crystal	space group	experiment	theory	result
pyrite-type MgO2	-	formation enthalpy -622 kJ/mol, or -2.15 eV/atom (298 K)	r2SCANh	ΔEf -1.87 eV/atom
Cs2SrF4	I4/mmm	-	DFT-r2SCAN	theoretical band gap 6.49 eV
NaSrCdBi	F-43m	-	DFT-r2SCAN	bulk modulus B 27 GPa
RbFeCl3	I4/mcm	RbFeCl3 (P63/mmc): ordered moment 2 μB (for Fe, 1.6 K, neutron powder diffraction)	DFT-r2SCAN	maximum local magnetic moment 3.46 μB; saturation magnetization 0.00 T; energy by which FM order is favored over the best competing order -94 meV per magnetic atom
Rb2CrF5	Cmcm	-	DFT-r2SCAN	density ρ 3.55 g/cm3; energy above the lowest-energy combination of other phases 20 meV atom⁻¹; atomisation energy per atom 4.31 eV/atom
Rb2SiAs2	Ibam	-	DFT-HSE06	theoretical band gap 1.70 eV
Ag2HgSI2	Cmc21	-	DFT-HSE06	theoretical band gap 2.38 eV
Li6PdBr8	Fm-3m	-	DFT-r2SCAN	ΔEf -1.46 eV/atom
Na5ReO6	C2/m	-	G0W0 from r2SCAN	smallest direct quasiparticle gap from G0W0 on top of r2SCAN 4.56 eV; smallest vertical gap minus band gap by single-shot GW on r2SCAN orbitals 0.00 eV
Cs2PdI3Cl	Amm2	-	r2SCAN+rVV10	magnetization M 0.00 μB per atom
Rb3RhO3	Cmcm	-	DFT-r2SCAN	cell volume per atom 22.1 Å^3/atom
ThSnF6	P2	-	DFT-r2SCAN	ΔEf -3.62 eV/atom
Fe2Ga7N9	P31m	-	r2SCAN+rVV10	magnetization M 0.00 μB per atom
LiNbTeO6	R3	-	DFT-r2SCAN	shear modulus μ 103 GPa; elastic modulus (E) 240 GPa
Y3Zn11	Immm	-	DFT-r2SCAN	density ρ 6.71 g/cm3; energy above the lowest-energy combination of other phases -1 meV atom⁻¹; atomisation energy per atom 2.42 eV/atom; electronic density of states at the Fermi level N(EF) 0.41 per eV per atom
CeIr2BeSi	P4/nmm	-	DFT-PBE	density ρ 11.45 g/cm3; energy above the lowest-energy combination of other phases 6 meV atom⁻¹; atomisation energy per atom 6.31 eV/atom; electronic density of states at the Fermi level N(EF) 1.00 per eV per atom